Q: What does DFT (PBEsol) give for Ni2InSb(100) surface (Pmn21) (5.7-Å-thick slab)?
A: The work function is 4.60 eV.

Q: What does DFT (PBEsol) give for TiWO4(100) surface (P-421m) (9.6-Å-thick slab)?
A: The density of states at the Fermi level is 0.374 states/eV per atom.

Task: estimate the MACE-MPA-0 (machine-learned potential) result for zeta′-Ag2Ga.
Answer: volume 17.3 Å³ per atom

Q: What does DFT (PBE) give for B1 lead sulfide(110) surface (8.5-Å-thick slab)?
A: The computed smallest direct gap is 1.495 eV.
In experiments on bulk PbS (rocksalt, Fm-3m), the smallest direct gap is 0.41 eV (300 K, direct).

Task: estimate the PBE+D3(BJ) result for ordered PbSn0.5Si0.5Cl6 (C2).
Answer: density 3.381 g/cm³, mean distance to the nearest neighbour 2.421 Å, lattice constant a 13.75 Å, lattice constant b 11.86 Å, lattice constant c 6.840 Å and β of the conventional cell 119.7 °

Q: What does WC give for rhombohedral lithium niobate(11-20) surface (R3c) (5.1-Å-thick slab)?
A: The ionization potential is 6.23 eV.

Q: What does DFT (PBE) give for Cu substituting for Mg (site 2 of 2) in MgZn3O4 (Cm) (1 in 4)?
A: The net spin moment of the cell is 1 μB and the largest spin moment on one atom is 0.566 μB.

Task: estimate the optB88-vdW result for a substitutional As impurity at the Se site (AsSe) (site 3 of 4) in TiSnSe4 (P3m1) (1 in every 16 substituted).
Answer: computed gap between filled and empty levels 0.000 eV

Q: What does DFT (PBEsol) give for a (111) film of PtNi3 (about 8 Å thick)?
A: The work function is 5.31 eV.

Task: estimate the DFT (PBE) result for ordered In0.8Ga0.2P0.4As0.6 (Imm2).
Answer: bulk modulus 54 GPa

Q: What does DFT (PBEsol) give for IrCo2NiAl4 (Pmmm)?
A: The lattice constant a is 2.888 Å, the lattice constant b is 5.734 Å and the lattice constant c is 5.789 Å.

Task: estimate the SevenNet-0 (machine-learned potential) result for Cs3Mg3Br7Cl2 (C2/m).
Answer: shear modulus (Hill average) 7.17 GPa, Young's modulus (Hill average) 18.72 GPa, highest zone-centre vibration of the computed cell 290.7 cm⁻¹, energy of mixing from CsMgCl3 and CsMgBr3 in the R-3m structure -0.748 meV/atom, Poisson's ratio (Hill average) 0.305 and longitudinal speed of sound in a polycrystal 2.634 km/s

Task: estimate the DFT (PBEsol) result for a slab cut parallel to the (001) plane of palladium (approx. thickness 10 Å, Cu instead of the outermost Pd).
Answer: density of states within about 0.2 eV of the Fermi level 1.216 states/eV per atom

Q: What does SevenNet-0 (machine-learned potential) give for rock-salt titanium nitride(110) surface (Fm-3m) (9.0-Å-thick slab)?
A: The surface energy is 2.55 J/m².

Task: estimate the HSE06@PBE result for AlH3 (R-3c).
Answer: computed smallest direct gap 3.375 eV
In experiments on it, the optical gap is 3.72 eV (powder, UV-vis diffuse reflectance absorption edge).

Task: estimate the PET-OMAD-S+D3(BJ) (machine-learned potential) result for CdHgZnS3 (Imm2).
Answer: volume 22.3 Å³ per atom